Computed values

Mn2FeSi (space group P4/mmm)
functional: MACE-MPA-0 (machine-learned potential)
elastic constant C44: 134.2 GPa
Poisson's ratio (Hill average): 0.287
longitudinal speed of sound in a polycrystal: 5.617 km/s
transverse speed of sound in a polycrystal: 3.072 km/s
elastic Debye temperature: 454.2 K

In3Al3As2Sb4 (space group P3m1), fixed Ga3Al3As2Sb4 cell
functional: GGA-PBEsol
elastic constant C44: 17.73 GPa
Poisson's ratio (Hill average): 0.370
longitudinal speed of sound in a polycrystal: 4.477 km/s
transverse speed of sound in a polycrystal: 2.035 km/s
elastic Debye temperature: 227.7 K

Sn2TeS6 (space group P-31m)
functional: MACE-MPA-0+D3(BJ) (machine-learned potential)
elastic constant C44: 7.98 GPa
Poisson's ratio (Hill average): 0.276

NbAg4 (space group I4/m)
functional: PET-OMat-S (machine-learned potential)
elastic constant C44: 44.17 GPa
Poisson's ratio (Hill average): 0.387
longitudinal speed of sound in a polycrystal: 3.881 km/s
transverse speed of sound in a polycrystal: 1.665 km/s
elastic Debye temperature: 214.6 K

CaTa2O6 (calcium metatantalate) (space group P4/mmm)
functional: MACE-MPA-0 (machine-learned potential)
elastic constant C44: 52.14 GPa
Poisson's ratio (Hill average): 0.308
longitudinal speed of sound in a polycrystal: 6.823 km/s
transverse speed of sound in a polycrystal: 3.596 km/s
elastic Debye temperature: 499.2 K

Ti4VGa3 (space group I4/mmm)
functional: r²SCAN
elastic constant C44: 98.67 GPa
Poisson's ratio (Hill average): 0.318
longitudinal speed of sound in a polycrystal: 5.878 km/s
transverse speed of sound in a polycrystal: 3.035 km/s
elastic Debye temperature: 407.3 K

Mo3Ir2NiSi3 (space group P3m1)
functional: PET-OMat-S (machine-learned potential)
elastic constant C44: 41.65 GPa
Poisson's ratio (Hill average): 0.418
longitudinal speed of sound in a polycrystal: 4.912 km/s
transverse speed of sound in a polycrystal: 1.840 km/s
elastic Debye temperature: 246.0 K

SnPtS4 (space group P-4m2)
functional: PET-OMat-S (machine-learned potential)
elastic constant C44: 33.93 GPa
Poisson's ratio (Hill average): 0.240
longitudinal speed of sound in a polycrystal: 3.895 km/s
transverse speed of sound in a polycrystal: 2.279 km/s
elastic Debye temperature: 265.3 K

Cd6ZnTe7 (space group R3m)
functional: Stillinger-Weber (force field)
elastic constant C44: 17.43 GPa
Poisson's ratio (Hill average): 0.305
longitudinal speed of sound in a polycrystal: 3.482 km/s
transverse speed of sound in a polycrystal: 1.844 km/s
elastic Debye temperature: 191.2 K

Fr2NaLiSe2 (space group P-4m2)
functional: PET-MAD-S 1.6 (machine-learned potential)
elastic constant C44: 7.87 GPa
Poisson's ratio (Hill average): 0.321
longitudinal speed of sound in a polycrystal: 2.323 km/s
transverse speed of sound in a polycrystal: 1.193 km/s
elastic Debye temperature: 124.4 K

Sr4RhAg3 (space group R-3m)
functional: PET-MAD-S 1.6 (machine-learned potential)
elastic constant C44: 17.26 GPa
Poisson's ratio (Hill average): 0.319
longitudinal speed of sound in a polycrystal: 3.233 km/s
transverse speed of sound in a polycrystal: 1.667 km/s
elastic Debye temperature: 184.0 K

Sn (tin) (space group P43212)
functional: GGA-PBEsol
elastic constant C44: 25.34 GPa
Poisson's ratio (Hill average): 0.244
Vickers hardness (empirical estimate): 3.575 GPa
longitudinal speed of sound in a polycrystal: 3.238 km/s
transverse speed of sound in a polycrystal: 1.884 km/s
elastic Debye temperature: 201.3 K
experimental value: Sn (I41/amd): Poisson's ratio 0.34 (polycrystal, rolled), Vickers hardness 0.0647 GPa (polycrystal, load 0.49 N, 298 K, Vickers microhardness), longitudinal speed of sound 3.32 km/s (293 K, isotropic solid), transverse speed of sound 1594 m/s (293 K), Debye temperature 200 K (compiled low-temperature limit)

Mg2Y3Sn (space group P-3m1)
functional: SevenNet-l3i5 (machine-learned potential)
elastic constant C44: 14.82 GPa
Poisson's ratio (Hill average): 0.334
longitudinal speed of sound in a polycrystal: 3.997 km/s
transverse speed of sound in a polycrystal: 1.995 km/s
elastic Debye temperature: 222.8 K

HfPd4Ga3 (space group R-3m)
functional: PET-OMAD-S (machine-learned potential)
elastic constant C44: 21.50 GPa
Poisson's ratio (Hill average): 0.407
longitudinal speed of sound in a polycrystal: 4.096 km/s
transverse speed of sound in a polycrystal: 1.624 km/s
elastic Debye temperature: 221.2 K

MoReIrGe (space group F-43m), fixed MoMnIrGe cell
functional: GGA-PBEsol
elastic constant C44: 51.24 GPa
Poisson's ratio (Hill average): 0.467

Fe3Ni2 (space group P-3m1)
functional: EAM (force field)
elastic constant C44: 5.90 GPa
Poisson's ratio (Hill average): 0.429
longitudinal speed of sound in a polycrystal: 4.351 km/s
transverse speed of sound in a polycrystal: 1.536 km/s
elastic Debye temperature: 218.7 K

Ge13C3 (space group R3m)
functional: PET-MAD-S 1.6 (machine-learned potential)
elastic constant C44: 42.87 GPa
Poisson's ratio (Hill average): 0.256
Vickers hardness (empirical estimate): 7.648 GPa
longitudinal speed of sound in a polycrystal: 5.296 km/s
transverse speed of sound in a polycrystal: 3.034 km/s
elastic Debye temperature: 379.5 K

Hg3Zn2S5 (space group R3m)
functional: Stillinger-Weber (force field)
elastic constant C44: 23.13 GPa
Poisson's ratio (Hill average): 0.350
longitudinal speed of sound in a polycrystal: 4.297 km/s
transverse speed of sound in a polycrystal: 2.062 km/s
elastic Debye temperature: 243.3 K

MoCo2Ni (space group P4/mmm)
functional: PET-OMat-S (machine-learned potential)
elastic constant C44: 126.4 GPa
Poisson's ratio (Hill average): 0.299
longitudinal speed of sound in a polycrystal: 6.214 km/s
transverse speed of sound in a polycrystal: 3.327 km/s
elastic Debye temperature: 488.5 K

ScBiTe (space group P4/nmm)
functional: HISS
elastic constant C44: 15.74 GPa
Poisson's ratio (Hill average): 0.318
longitudinal speed of sound in a polycrystal: 3.624 km/s
transverse speed of sound in a polycrystal: 1.871 km/s
elastic Debye temperature: 208.1 K

CaPdP (space group P63/mmc)
functional: MACE-MPA-0 (machine-learned potential)
elastic constant C44: 32.14 GPa
Poisson's ratio (Hill average): 0.322
longitudinal speed of sound in a polycrystal: 4.916 km/s
transverse speed of sound in a polycrystal: 2.517 km/s
elastic Debye temperature: 309.1 K

IrPb2 (space group Fm-3m)
functional: GGA-PBEsol
elastic constant C44: 23.87 GPa
Poisson's ratio (Hill average): 0.368
longitudinal speed of sound in a polycrystal: 3.155 km/s
transverse speed of sound in a polycrystal: 1.441 km/s
elastic Debye temperature: 168.3 K

Nb4Zn3 (space group P6/mmm)
functional: PET-OMat-S (machine-learned potential)
elastic constant C44: 70.41 GPa
Poisson's ratio (Hill average): 0.275
longitudinal speed of sound in a polycrystal: 5.487 km/s
transverse speed of sound in a polycrystal: 3.057 km/s
elastic Debye temperature: 397.8 K

BaCa2Al2Ga2 (space group R-3m)
functional: PET-OMat-S (machine-learned potential)
elastic constant C44: 25.18 GPa
Poisson's ratio (Hill average): 0.182
longitudinal speed of sound in a polycrystal: 4.370 km/s
transverse speed of sound in a polycrystal: 2.725 km/s
elastic Debye temperature: 295.2 K

Ta2V (space group I4/mmm)
functional: SevenNet-0 (machine-learned potential)
elastic constant C44: 31.87 GPa
Poisson's ratio (Hill average): 0.431
longitudinal speed of sound in a polycrystal: 4.292 km/s
transverse speed of sound in a polycrystal: 1.498 km/s
elastic Debye temperature: 197.6 K

FePd7 (space group Fm-3m)
functional: GGA-PBEsol
elastic constant C44: 99.45 GPa
largest spin moment on one atom: 3.298 μB
magnetocrystalline anisotropy (positive for an easy axis): 0.000 meV/atom
magnetocrystalline anisotropy per volume (positive for an easy axis): 0.000 MJ/m³
orbital moment of the most magnetic element: 0.077 μB
Poisson's ratio (Hill average): 0.345

V3CrC4 (space group P4/mmm)
functional: GFN1-xTB (tight binding)
elastic constant C44: 91.08 GPa
Poisson's ratio (Hill average): 0.302
longitudinal speed of sound in a polycrystal: 7.983 km/s
transverse speed of sound in a polycrystal: 4.255 km/s
elastic Debye temperature: 700.1 K

Ag2CuPTe4 (space group I-4)
functional: PET-MAD-S 1.6 (machine-learned potential)
elastic constant C44: 21.53 GPa
Poisson's ratio (Hill average): 0.352
longitudinal speed of sound in a polycrystal: 3.365 km/s
transverse speed of sound in a polycrystal: 1.606 km/s
elastic Debye temperature: 175.6 K

SnGe2STe2 (space group P-3m1)
functional: PET-MAD-S 1.6 (machine-learned potential)
elastic constant C44: 43.46 GPa
Poisson's ratio (Hill average): 0.255
longitudinal speed of sound in a polycrystal: 3.850 km/s
transverse speed of sound in a polycrystal: 2.209 km/s
elastic Debye temperature: 246.5 K

Nb2Mn3Pt (space group P63/mmc)
functional: PET-OMat-S (machine-learned potential)
elastic constant C44: 76.59 GPa
Poisson's ratio (Hill average): 0.338
longitudinal speed of sound in a polycrystal: 5.415 km/s
transverse speed of sound in a polycrystal: 2.678 km/s
elastic Debye temperature: 371.4 K

Sc3Sn (space group Pm-3m)
functional: LDA
elastic constant C44: 46.93 GPa
Poisson's ratio (Hill average): 0.294
longitudinal speed of sound in a polycrystal: 4.988 km/s
transverse speed of sound in a polycrystal: 2.695 km/s
elastic Debye temperature: 324.5 K

Sr3ZrTi2O9 (space group P-3m1)
functional: SevenNet-l3i5 (machine-learned potential)
elastic constant C44: 98.40 GPa
Poisson's ratio (Hill average): 0.261
longitudinal speed of sound in a polycrystal: 7.441 km/s
transverse speed of sound in a polycrystal: 4.232 km/s
elastic Debye temperature: 594.6 K